ferroelectric lithium tantalate was studied in SevenNet-0 (machine-learned potential), where its elastic constant C44 equals 74.83 GPa. Experimentally, it has a C44 of 95.14 GPa (296 K, ultrasonic velocities).

hexagonal Al3TiHfC4 in P-6m2 was studied in PET-OMat-S (machine-learned potential), where its elastic constant C44 equals 153.8 GPa.

tetragonal GaNaSe2 in I-42d was studied in PET-OMat-S (machine-learned potential), where its elastic constant C44 equals 17.20 GPa, its Poisson's ratio (Voigt–Reuss–Hill average) equals 0.342, its polycrystalline longitudinal sound velocity equals 3.269 km/s, its speed of sound (shear waves, polycrystal) equals 1.601 km/s and its ΘD (elastic) equals 177.0 K.

Within MACE-MPA-0 (machine-learned potential), Ag3Ni3Sn2 in P-6m2 is found to have an elastic constant C44 of 33.05 GPa, a Poisson's ratio (Voigt–Reuss–Hill average) of 0.359, a polycrystalline longitudinal sound velocity of 3.860 km/s, a speed of sound (shear waves, polycrystal) of 1.811 km/s and a ΘD (elastic) of 240.2 K.

tetragonal ordered Ge0.25Si0.75 in P-4m2 was studied in MACE-MPA-0 (machine-learned potential), where its elastic constant C44 equals 59.31 GPa.

gallium nitride was studied in DFT (PBEsol), where its elastic constant C44 equals 89.87 GPa, its Poisson's ratio (Voigt–Reuss–Hill average) equals 0.262, its HV (empirical estimate) equals 15.86 GPa, its polycrystalline longitudinal sound velocity equals 7.352 km/s, its speed of sound (shear waves, polycrystal) equals 4.177 km/s and its ΘD (elastic) equals 611.6 K. Experimentally, it has a C44 of 105 GPa (wurtzite), a Poisson's ratio of 0.23 (biaxial strain, survey of literature data, x-ray lattice strain), a Vickers hardness of 12 GPa (295 K), a longitudinal speed of sound of 8 km/s (wurtzite), a transverse speed of sound of 4.444 km/s (single crystal, average of measured single-crystal elastic constants) and a Debye temperature of 600 K (298 K).

Within PET-OMat-S+D3(BJ) (machine-learned potential), Sb2Te3 in R-3m is found to have an elastic constant C44 of 22.54 GPa and a Poisson's ratio (Voigt–Reuss–Hill average) of 0.250.

Within PET-OMat-S (machine-learned potential), tetragonal SnPbGe2 in P-4m2 is found to have an elastic constant C44 of 29.90 GPa.

Within MACE-MPA-0 (machine-learned potential), trigonal Sn3Ge2Si in P3m1 is found to have an elastic constant C44 of 19.49 GPa.

rock-salt HfN in Fm-3m was studied in DFT (PBEsol), where its elastic constant C44 equals 122.4 GPa, its Poisson's ratio (Voigt–Reuss–Hill average) equals 0.258, its polycrystalline longitudinal sound velocity equals 6.065 km/s, its speed of sound (shear waves, polycrystal) equals 3.466 km/s and its ΘD (elastic) equals 510.0 K. When it is measured, the C44 is 150 GPa (295 K, neutron scattering), the Poisson's ratio is 0.25 (cubic) and the Debye temperature is 291 K (NaCl type, 298 K, diffraction, X-ray Debye-Waller factors).

InScN2 in P3m1 was studied in PET-OMAD-S (machine-learned potential), where its elastic constant C44 equals 43.82 GPa.

Ni3CuSn2 in P-6m2 was studied in MACE-MPA-0 (machine-learned potential), where its elastic constant C44 equals 15.25 GPa, its Poisson's ratio (Voigt–Reuss–Hill average) equals 0.407, its polycrystalline longitudinal sound velocity equals 4.239 km/s, its speed of sound (shear waves, polycrystal) equals 1.680 km/s and its ΘD (elastic) equals 233.0 K.